First-principles data

We ran r2SCAN on FeNi₈ (I4/mmm) and found that its maximum local magnetic moment is 3.11 Bohr magnetons, its magnetisation μ_0M is 1.05 T, its magnitude of the spin polarization at the Fermi level is 58 % and its lowest energy among non-FM spin configurations, referenced to FM is 58 meV per magnetic atom. When Nd8Cr7IrO24 (P-1) is calculated with r2SCAN+U (remark: 4f moments left out), the maximum local magnetic moment is 2.39 Bohr magnetons, the magnetisation μ_0M is 0.07 T and the lowest energy among non-FM spin configurations, referenced to FM is -35 meV per magnetic atom. We ran r2SCAN on RuCu2Zn5 (I4/mmm) (remark: the magnetic order is undecided) and found that its maximum local magnetic moment is 0.71 Bohr magnetons, its magnetisation μ_0M is 0.10 T, its magnitude of the spin polarization at the Fermi level is 17 % and its lowest energy among non-FM spin configurations, referenced to FM is 8 meV per magnetic atom. Measurements on Bi2Fe4O9 (Pbam) find an ordered moment of 3.73 μB (single crystal, for Fe, 15 K, single-crystal neutron diffraction). When mullite-type Bi₂Fe₄O₉ is calculated with r2SCAN+U, the maximum local magnetic moment is 3.95 Bohr magnetons, the magnetisation μ_0M is 0.00 T and the lowest energy among non-FM spin configurations, referenced to FM is -191 meV per magnetic atom. When Tc3Co (P63/mmc) is calculated with r2SCAN (remark: the magnetic order is undecided), the maximum local magnetic moment is 0.92 Bohr magnetons, the magnetisation μ_0M is 0.13 T, the magnitude of the spin polarization at the Fermi level is 44 % and the lowest energy among non-FM spin configurations, referenced to FM is 1 meV per magnetic atom. When LaMoO₄ (I4₁/a) is calculated with HSE06, the maximum local magnetic moment is 0.44 Bohr magnetons, the magnetisation μ_0M is 0.00 T and the lowest energy among non-FM spin configurations, referenced to FM is -1 meV per magnetic atom. We ran r2SCAN on BaY₂NiO₅ (Immm) and found that its maximum local magnetic moment is 1.54 Bohr magnetons, its magnetisation μ_0M is 0.00 T and its lowest energy among non-FM spin configurations, referenced to FM is -86 meV per magnetic atom. When NiGaCrO₄ (P4₁22) is calculated with r2SCAN+U, the maximum local magnetic moment is 2.43 Bohr magnetons, the magnetisation μ_0M is 0.00 T and the lowest energy among non-FM spin configurations, referenced to FM is -8 meV per magnetic atom. We ran r2SCAN+U on K₂Cu₃Ge₅O₁₄ (P1̄) and found that its maximum local magnetic moment is 0.71 Bohr magnetons, its magnetisation μ_0M is 0.00 T and its lowest energy among non-FM spin configurations, referenced to FM is -2 meV per magnetic atom. We ran r2SCAN+rVV10 on BiNiSe (P2₁3) (remark: the magnetic order is undecided) and found that its maximum local magnetic moment is 0.12 Bohr magnetons, its magnetisation μ_0M is 0.02 T, its magnitude of the spin polarization at the Fermi level is 31 % and its lowest energy among non-FM spin configurations, referenced to FM is 0.0 meV per magnetic atom. We ran r2SCAN on Sn₁₁OsO₂₄ (Pmmm) and found that its maximum local magnetic moment is 1.02 Bohr magnetons, its magnetisation μ_0M is 0.00 T and its lowest energy among non-FM spin configurations, referenced to FM is -6 meV per magnetic atom. We ran r2SCANh on Ag₁₆Be₇MnGe₈S₃₂ (I4̄) (remark: the magnetic order is undecided) and found that its maximum local magnetic moment is 4.20 Bohr magnetons and its magnetisation μ_0M is 0.05 T.